Calculated properties

With GGA-PBE, we obtain for a sheet of VSeTe (+1% uniaxial strain along the shortest lattice vector) a net magnetization of 0.33 μB per atom. Calculations on ordered Hg$_{0.5}$Zn$_{0.5}$S$_{0.75}$Se$_{0.25}$ (P3m1, no. 156) with PBEsol0 yield a calculated energy band gap of 1.46 eV. With rigid-ion Morse (force field), we obtain for ZrSiO$_4$ (Ima2, no. 46) (at a pressure of 3 GPa) a cell volume per atom of 19.4 Å³/atom. Experiment gives ZrSiO4 (I41/amd) at ambient pressure a volume of 10.90 Å³/atom (diffraction). With SevenNet-l3i5 (machine-learned potential), we obtain for La2AsO2 (I4/mmm) a c$_{44}$ of 19.37 GPa, an isotropic Poisson ratio (VRH) of 0.281, a speed of sound (longitudinal, polycrystalline) of 3.871 km/s, a polycrystalline transverse sound velocity of 2.135 km/s and an elastic Debye temperature θ$_D$ of 256.5 K.